Computed values

Compound, Space group, System, Method, Remark, Result, observed
ordered Mg2Ge0.5Si0.5O4, P3m1, -, PET-OMAD-S (machine-learned potential), -, volume 10.8 Å³ per atom, -
ordered BaZr0.5Ti0.5O3, Fm-3m, under 15 GPa, SevenNet-l3i5 (machine-learned potential), -, volume 13.1 Å³ per atom, -
VSnS2Se2, P3m1, -, PBE+D3(BJ), -, lattice constant a 3.555 Å; lattice constant c 11.54 Å; density 5.150 g/cm³; mean distance to the nearest neighbour 2.521 Å; shortest distance from Se to its first shell of neighbours 2.560 Å; longest distance from Se to its first shell of neighbours 2.652 Å, -
VNb2CN2, P3m1, -, PBEsol, -, density of states within about 0.2 eV of the Fermi level 0.534 states/eV per atom, -
TiPtSi, Pnma, -, PBE, -, volume 15.0 Å³ per atom, -
CoCu, Cm, -, PBEsol, -, density of states within about 0.2 eV of the Fermi level 0.979 states/eV per atom; spin polarisation near the Fermi level -64.56 %; largest spin moment on one atom 1.550 μB, -
ordered Mg0.75Zn0.25Se, P-43m, -, PBE, without LO-TO splitting, highest zone-center phonon frequency 298 cm⁻¹, -
Ca5Co3Ge4O16, P-1, -, PBE+U, -, net magnetic moment 0.32 μB per atom, -
ZrTi2SnTe8, C2/m, under uniaxial strain of -0.75% in the [010] direction, PBE+D3(BJ), -, longest distance from Sn to its first shell of neighbours 2.965 Å; mean transverse strain 0.252 %, -
Cd2FeGaO5, Cc, -, r2SCAN, -, largest spin moment on one atom 4.060 μB, -
Ba2SrTi3O9, Pmm2, "+1% uniaxial strain along [100], other dimensions held", r2SCAN, -, mean distance to the nearest neighbour 2.094 Å; shortest distance from Ba to its first shell of neighbours 2.795 Å; longest distance from Ba to its first shell of neighbours 2.897 Å, -
ordered Ge0.5Si0.5C, R3m, under 4.5 GPa, PET-OMAD-S+D3(BJ) (machine-learned potential), -, volume 11.2 Å³ per atom, -
EuBi2O4Br, P4/mmm, (001) in-plane biaxial strain of +2.4%, PBE, -, net magnetic moment 0.75 μB per atom, -
ScGeSbTe4, Cccm, -, SevenNet-0 (machine-learned potential), -, transverse speed of sound in a polycrystal 1.874 km/s; elastic Debye temperature 198.0 K, -
CsYNi4As4, C2/m, -, LDA, -, formation energy -0.51 eV per atom, -
NaCl-type LaN, -, -, PBE, -, bulk modulus 122 GPa, "bulk modulus 135 GPa (rocksalt (B1), powder, 300 K, high-pressure XRD)"